DFT (PBEsol) predicts that BC8 C(001) surface (8.9 Å film with H-terminated surfaces) has an ionization energy of 3.42 eV.
DFT (PBEsol) predicts that trigonal Ga1 In2 Sb3(11-20) surface in P3m1 (4.5 Å slab) has an ionization energy of 4.85 eV.
rev-vdW-DF2 predicts that a 2D sheet of tetragonal O2 Pb1 Sn1 in P4/nmm (layer count 1) (remark: doubtful) has an ionization energy of 4.52 eV.
r2SCAN meta-GGA predicts that diamond-cubic Ge(111) surface in Fd-3m (16.4 Å film with H-terminated surfaces) has an ionization energy of 4.53 eV.
HSE06@PBE gives a sheet of ZrSSe in P3m1 (2 layers) (remark: doubtful) an ionization energy of 6.23 eV.
HSEsol predicts that the (010) surface of Sn2Si3CGe4 in Cm (3.9 Å film) has an ionization energy of 5.28 eV.
HSE06@PBE predicts that a 2D sheet of ordered GaTe0.75Se0.25 (remark: doubtful) has an ionization energy of 5.78 eV.
RPBE gives orthorhombic Cd2 Te3 Zn1(110) surface in Cmc21 (13.2 Å slab) an ionization energy of 5.19 eV.
DFT (PBEsol) gives orthorhombic C3 Hf1 Si2(110) surface in Cmc21 (9.9 Å slab) an ionization energy of 3.66 eV.
HSE06@PBE predicts that tetragonal Ga1 Te2 Tl1(101) surface in I4/mcm (10.5 Å slab) has an ionization energy of 4.88 eV.
DFT (PBEsol) predicts that orthorhombic ordered Si0.5Ge0.5(001) surface in Pmma (5.5 Å film with H-terminated surfaces) has an ionization energy of 5.21 eV.
HSE06@PBE gives rhombohedral ordered In0.5Ga0.5P0.5As0.5(11-20) surface in R3m (4.1 Å slab) an ionization energy of 5.74 eV.
PBE0@PBE gives rhombohedral Cl4 Pb1 Sr1(11-20) surface in R-3m (7.5 Å slab) an ionization energy of 7.65 eV.
DFT (PBEsol) gives orthorhombic ordered PbSe0.5Te0.5(010) surface in Pmc21 (15.0 Å slab) an ionization energy of 3.71 eV.
PBE+D3(BJ) predicts that a 2D sheet of monoclinic ordered W0.5Mo0.5Se1.75Te0.25 in Pm (layer count 1) (remark: doubtful) has an ionization energy of 5.21 eV.
DFT (PBE) gives corundum-type Ga2O3(0001) surface (9.0 Å slab) an ionization energy of 6.89 eV.
DFT-LDA predicts that a (100) surface slab of F4 Ga1 Rb1 (thickness: approx. 7 Å, indexing: ordered cell, substitution: Cl for outermost F) has an ionization energy of 8.19 eV.
r2SCAN+D3(BJ) predicts that a 2D sheet of monoclinic S8 Sn3 Zr1 in C2/m (thickness of 2 layers) has an ionization energy of 6.92 eV.
r2SCAN+D3(BJ) gives a 2D sheet of rhombohedral Sb2 Se2 Te1 in R-3m (layer count 1) an ionization energy of 5.58 eV.
DFT (PBE) gives the (110) surface of GaAlP2 in I-42d (3.9 Å film) an ionization energy of 5.86 eV.
DFT (PBE) gives a (001) slab of geversite (PtSb2) (13.1 Å slab) (remark: doubtful: the k-points may have missed a band edge, or a crossing of bands) an ionization energy of 4.58 eV.
DFT (PBE) gives 2H-CuAlO2(11-20) surface (4.3 Å slab) an ionization energy of 4.67 eV.
AM05 gives a 2D sheet of Hf1 Mo1 S6 Sn1 an ionization energy of 5.66 eV.
HSEsol gives the (11-20) surface of NaBeAs in P63/mmc (7.6 Å film) an ionization energy of 5.07 eV.
DFT (PBE) gives tetragonal In2 Mo1 O6(001) surface in P42/mnm (19.3 Å slab) an ionization energy of 4.67 eV.
r2SCAN meta-GGA gives the (010) surface of SnGe2C3 in Imm2 (10.0 Å film, hydrogen-capped) an ionization energy of 4.41 eV.
DFT-LDA gives orthorhombic Mg1 P2 Si1(010) surface in Pna21 (12.1 Å slab) an ionization energy of 5.61 eV.
PBE+D3(BJ) gives a 2D sheet of rhombohedral ordered HfNCl0.5Br0.5 in R3m (layer count 1) (remark: doubtful) an ionization energy of 6.31 eV.
DFT (PBE) gives the (11-20) surface of MgZnO2 in P3m1 (4.9 Å film) an ionization energy of 5.63 eV.
rSCAN predicts that the (010) surface of Nb2O5 in Pmmn (19.3 Å film) has an ionization energy of 6.14 eV. Measurements on Nb2O5 (phase not stated) find an ionisation energy of 7.79 eV.
r2SCAN meta-GGA predicts that a 2D sheet of trigonal ordered In0.5Ga0.5Se in P3m1 (thickness of 3 layers) (remark: doubtful) has an ionization energy of 5.55 eV.
DFT (PBE) gives α-CuInSe2(110) surface (8.3 Å slab) an ionization energy of 5.00 eV. In the lab, CuInSe2 (I-42d) shows an ionisation energy of 5.65 eV (single crystal, (011) face, photoelectron spectroscopy).